Simulation summary

formula	space group	case	method	remark	result	experiment
ScGa(BO3)2	R-3	(10-14) surface	r²SCAN	-	adsorption energy of whole H2 in r2SCAN -0.18 eV	-
Ba5O2Sb2	Ima2	-	DD-r2SCANH with spin-orbit coupling	-	excess of the least direct gap over the band gap by DD-r2SCANH 0.07 eV	-
FeO6SbSr2	C2/m	-	r2SCAN+rVV10	-	magnetic moment 0.00 μB/atom	-
Hg2Se8Sn3	C2/m	-	HSE06	-	theoretical band gap 0.82 eV	-
AgCuIn2S8Sn2	Imm2	-	r2SCAN+rVV10	-	magnetic moment 0.00 μB/atom	-
O8Pb2Ti3	C2/m	substitutional aluminum on the titanium site	r2SCAN+rVV10, against HSE06's band edges	-	defect's deepest level, from the nearer band edge 0.33 eV; defect's donor level, below the conduction-band bottom 2.68 eV; defect's acceptor level, above the valence-band top 0.33 eV	-
MgTe2Zn	P-4m2	substitutional gold on the zinc site	the study of a defect (r2SCAN+rVV10, against HSE06's band edges, with one trapped carrier's self-interaction removed)	-	defect's formation energy in mid-gap, under the growth that favours it 0.52 eV	-
CdGa4P4S	R3m	-	HSE06	-	theoretical band gap 2.36 eV	-
ZrRu3C	Pm-3m	(100) surface	r²SCAN	on the Ru2C side of (100), next to Ru and Zr	energy of H2's fragments side by side in r2SCAN -0.77 eV	-
clinopyroxene CaMgO6Si2	-	(110) face	r²SCAN	-	semilocal electron affinity 1.78 eV; semilocal ionisation energy 7.69 eV	-
HfTa2N4	C2/m	-	r²SCAN	-	density 11.68 g/cm³; energy above competing phases 60 meV/atom; cohesive energy 7.35 eV/atom; states at Fermi level 0.34 per eV per atom	-
HfZr7	Immm	-	r²SCAN	-	volume 23.1 Å³/atom	-
Ag2ZnGeSeS3	Cm	-	G0W0 with spin-orbit coupling	-	theoretical band gap 1.56 eV	-
Zr6Ru7Ga17	Fm-3m	-	r²SCAN	-	bulk modulus 161 GPa	-
AlC2Ta2Zr	P6_3/mmc	-	r²SCAN	-	shear modulus 149 GPa; Young's modulus 360 GPa	-
N2W	Fd-3m	-	r²SCAN	-	density 4.58 g/cm³; energy above competing phases 166 meV/atom; cohesive energy 6.15 eV/atom	N2W (hexagonal): density = 7700 kg/m³
CoNi7Si8	P-1	(100) face, NM calculation	r²SCAN	-	surface energy 1.97 J/m2	-
La2O4	C2/m	-	an estimate of Ce³⁺'s light (PBEsol ΔSCF and a learned potential's force constants)	-	estimated Stokes shift of Ce³⁺ 0.39 eV; estimated width of each of Ce³⁺'s two emission bands at 300 K 282 meV	-
Co4Fe7Ga	P-1	-	r²SCAN	-	energy of the cheapest swap of two unlike atoms -0.06 eV	-
TiMo3As4	Pm	(10-1) surface	r²SCAN	on the first side of (10−1), O next to Ti, H to As and Ti	barrier to splitting adsorbed H2O in r2SCAN 0.49 eV; transition-state energy for splitting H2O in r2SCAN -0.64 eV	-
Ca4Zr4Ge7O24(CO4)	P1	-	HSE06	-	volume 13.0 Å³/atom	-
Al5Ge	Cmmm	(111) face	GGA-PBEsol	-	work function 4.10 eV	-
Ge4Hf4ScTa	P4/m	(001) face, slab: large	RPBE	-	adsorption energy of OH by RPBE -2.312 eV	-
CoGe2MgO6	C2/c	-	r2SCAN+U	-	magnetic moment 0.00 μB/atom	-